Simulation summary

SnGe3Se4 (space group Pm), -0.75% biaxial strain in the (001) plane | DFT (LDA) | computed smallest direct gap 0.715 eV
Ti₃Al₃C₅ (space group P6₃/mmc, no. 194), +1% biaxial strain in the (0001) plane | DFT (r2SCAN) | lattice constant a 3.245 Å | lattice constant c 26.08 Å | density 3.975 g/cm³ | mean distance to the nearest neighbour 2.065 Å | shortest distance from Al to its first shell of neighbours 1.873 Å | longest distance from Al to its first shell of neighbours 2.027 Å
WReS₄ (space group Pm, no. 6) | DFT-PBEsol (remark: doubtful: it includes the strain energy of another functional's geometry) | formation energy -0.81 eV per atom
Cd₂SeTe (space group R3m, no. 160), -2.4% biaxial strain in the (0001) plane | PW91 (remark: doubtful: the gap is so narrow that the bands may be crossed or inverted) | computed smallest direct gap 0.052 eV
Hf3ScTi4Si8 (space group Pm) | PET-OMat-S (machine-learned potential) | lowest optical phonon at the zone centre (negative if imaginary) 95.82 cm⁻¹
PbSiGe₂ (space group R3m, no. 160) | PW91 | volume 27.9 Å³ per atom
Cu₃PSb (space group P6̄m2, no. 187), at 10 GPa | DFT (r2SCAN) (remark: doubtful: the k-mesh, or the interpolation on it, may be too coarse) | density of states within about 0.2 eV of the Fermi level 0.604 states/eV per atom
HfFeSi (space group Pnma, no. 62) | DFT-PBE | largest spin moment on one atom 0.000 μB
simple cubic Bi | SCAN | volume 33.6 Å³ per atom; vs experimental value: Bi (R-3m): volume 34.99 Å³/atom (4 K, diffraction)
K₃Sb₂Cl₉ (space group P321, no. 150), +3% biaxial strain in the (0001) plane | MACE-MPA-0 (machine-learned potential) | energy relative to the unstrained cell 2.645 meV/atom | mean in-plane stress, positive in tension 0.398 GPa
WMo (space group Cmmm, no. 65) | WC (remark: without LO-TO splitting) | highest zone-center phonon 254 cm⁻¹
Co3PdSi4 (space group R3) | DFT (LDA) | density of states within about 0.2 eV of the Fermi level 0.419 states/eV per atom